DFT results

DFT-r2SCAN predicts that LiY2Ir3 (No. 194) has a volume of 17 Å3/atom.

DFT-r2SCAN predicts that Cs3RhO3 (No. 2) has a volume of 24 Å3/atom.

r2SCAN+rVV10 gives RuI2F4 (No. 12) a max. atomic moment of 1.14 Bohr magnetons, a magnetic polarization J of 0.00 T and an E(lowest non-FM order) − E(FM) of -6 meV per magnetic atom.

DFT-r2SCAN predicts that FeCo2Ir2 (No. 160) has a net magnetization of 1.6 Bohr magnetons per atom.

r2SCAN+U predicts that KFeWO5 (No. 150) has a D_calc of 5.21 g/cm3 and an energy above the lowest-energy combination of other phases of 142 meV/atom.

DFT-r2SCAN gives ferric titanate (No. 15) a D_calc of 4.80 g/cm3 and an atomisation energy per atom of 5.79 eV per atom. Measurements on it find a density of 4.81 g/cm³ (monoclinic, V3O5 type, single crystal, directly measured density, not X-ray).

a learned potential, on a structure that the potential relaxed and DFT didn't predicts that Pb2MnVO6 (No. 11) has a volume after relaxation with a machine-learning interatomic potential instead of DFT of 14.59 Å3/atom, a MLFF formation energy E_form of the MLFF-optimised structure without DFT re-optimisation of -1.875 eV per atom and a MLIP energy above competing phases (MLIP-relaxed structure, no DFT relaxation) of -3 meV/atom.

r2SCAN+U predicts that CsTiF4 (Pmna) has a max. atomic moment of 0.70 Bohr magnetons, a magnetic polarization J of 0.00 T and an E(lowest non-FM order) − E(FM) of -19 meV per magnetic atom.

DFT-r2SCAN gives Sm3PbN (No. 221) a minimum plasma frequency over all directions of 4.14 eV, a max. eigenvalue of the ωp tensor of 4.14 eV, a √⟨v_F²⟩ of 5.17 10⁵ m/s, a ρ0λ of 15.2 10⁻¹⁶ Ω m², a (ρλ)_min (best transport axis) of 15.2 10⁻¹⁶ Ω m² and a resistivity–mean free path product along the least favorable axis of 15.2 10⁻¹⁶ Ω m².

DFT-r2SCAN gives Sr2SnS4 (Ama2) a volume of 27 Å3/atom. In the lab, it shows a volume of 26.61 Å³/atom (diffraction).

r2SCAN+rVV10 predicts that BaGaSn (No. 156) has a D_calc of 5.74 g/cm3, an energy above the lowest-energy combination of other phases of 10 meV/atom, an atomisation energy per atom of 3.59 eV per atom and a density of states at the Fermi energy of 0.43 per eV per atom.

DFT-r2SCAN gives Ba2EuTaO6 (Fm-3m) a formation energy from the elements of -3.3 eV per atom.

r2SCAN+rVV10 predicts that CoMnS2 (No. 26) has a D_calc of 3.82 g/cm3 and an atomisation energy per atom of 4.42 eV per atom.

r2SCAN+rVV10 predicts that Ba2La2Cu2Tc2O11 (No. 123) has a formation energy from the elements of -2.5 eV per atom.

r2SCAN+rVV10 gives potassium pentafluoroantimonate(III) (No. 63) a volume of 16 Å3/atom. Experimentally, it has a volume of 17.31 Å³/atom (diffraction).

DFT-r2SCAN predicts that SrPtGe2Sb (No. 107) has a net magnetization of 0.0 Bohr magnetons per atom.

DFT-HSE06 gives Bi2O2(SeO3) (Cm) a computed bandgap of 3.2 eV.

r2SCAN+U gives NiTeO4 (No. 30) a maximum altermagnetic spin splitting of 0.22 eV, an average altermagnetic spin splitting of 0.034 eV and an energy of the lowest non-altermagnetic order relative to the lowest altermagnetic order of 1.5 meV per magnetic atom.

vdW-DF3-opt2 predicts that Tl2OCl3 (No. 164) has a D_calc of 6.05 g/cm3, an energy above the lowest-energy combination of other phases of 168 meV/atom and a density of states at the Fermi energy of 0.33 per eV per atom.

DFT-PBE gives K4MnAsCl3 (No. 129) a net magnetization of 0.2 Bohr magnetons per atom.

r2SCAN+U predicts that LiCo3O4 (No. 65) has a volume of 9 Å3/atom.

DFT-r2SCAN predicts that BaCd2 (No. 74) has a net magnetization of 0.0 Bohr magnetons per atom.

HSE06+D3 predicts that LiSbBr4 (No. 10) has a volume of 28 Å3/atom.

DFT-r2SCAN gives SbAsO3 (No. 33) a formation energy from the elements of -1.3 eV per atom.